formula	space group	system	theory	volume [Å^3/atom]	observed
trigonal Cs2CoS2F	P-3m1, trigonal	-	DFT (LDA)	21	-
trigonal InGeS3	P-31m, trigonal	-	r²SCAN+rVV10	22	-
tetragonal Ti3Pt2Al	P4/mmm, tetragonal	-	DFT-HSE06	15	-
monoclinic BaSn2O3	C2/c, monoclinic	-	AM05	21	-
MoNi4	I4/m	-	DFT-HSE06	11	volume = 11.66 Å³/atom (diffraction)
rhombohedral Cd2Pb2S3Te	R3m, rhombohedral	-	optB88-vdW	34	-
rhombohedral SrZnO2	R-3m, rhombohedral	biaxially strained by -1.2% in the (0001) plane	PBEsol+D3(BJ)	18	unstrained SrZnO2 (Pnma): volume = 13.90 Å³/atom (diffraction)
In2Al2PSb2As	Pmm2	-	DFT-PBEsol	28	-